When Bi<sub>5</sub>SbSe<sub>4</sub>Te<sub>5</sub> in Cm is calculated with r2SCAN+D4, the hole effective mass m<sub>h</sub>* harmonically averaged over directions is 0.141 mₑ. When ClGa<sub>2</sub>Sb in P-6m2 is calculated with rev-vdW-DF2, the theoretical density is 4.306 g/cm^3, the average nearest-neighbor distance ⟨d<sub>NN</sub>⟩ is 2.620 Å, the cell length a is 3.662 Å, the unit-cell edge length c is 19.70 Å and the mean distance d<sub>avg</sub> of the 3 nearest atoms from the Sb site is 2.744 Å. When cadmium thiogallate in Fd-3m (on the lattice of CdAl2S4) is calculated with PBEsol, the average nearest-neighbor distance ⟨d<sub>NN</sub>⟩ is 2.439 Å and the mean distance d<sub>avg</sub> of the 6 nearest atoms from the Ga site is 2.436 Å. We ran GFN1-xTB (tight binding) on indium(III) nitride and found that its C<sub>44</sub> is 22.86 GPa, its Voigt-Reuss-Hill Poisson ratio ν<sub>VRH</sub> is 0.335, its hardness (Vickers, empirical estimate) is 4.313 GPa, its longitudinal sound speed in the polycrystalline material is 4.326 km/s, its polycrystalline transverse sound velocity is 2.156 km/s and its Debye temperature Θ<sub>D</sub> from the average sound velocity is 277.9 K. In experiments on it, the Vickers hardness is 11.2 GPa and the Debye temperature is 660 K (wurtzite, calorimetric, calorimetry). In experiments on InN (P63mc), the C44 is 55 GPa (film, grazing-incidence inelastic x-ray scattering). When monoclinic lithium metazirconate in C2/c is calculated with LDA, the electron effective mass m* is 0.68 mₑ. We ran PBE+D3(BJ) on Re3VS5Se3 in P3m1 and found that its theoretical density is 8.021 g/cm^3, its average nearest-neighbor distance ⟨d<sub>NN</sub>⟩ is 2.408 Å, its cell length a is 3.167 Å, its unit-cell edge length c is 23.99 Å and its mean distance d<sub>avg</sub> of the 6 nearest atoms from the Re site is 2.444 Å. When selenium in P3<sub>1</sub>21 (-1.5% biaxial strain in the (0001) plane) is calculated with HSE06, the computed band gap is 0.98 eV. When unstrained Se (P3121) is measured, the band gap is 1.8 eV (0 K). We ran PBEsol on HgZnOSe in P3m1 (on the lattice of HgZnOS) and found that its average nearest-neighbor distance ⟨d<sub>NN</sub>⟩ is 2.187 Å and its mean distance d<sub>avg</sub> of the 4 nearest atoms from the Se site is 2.530 Å.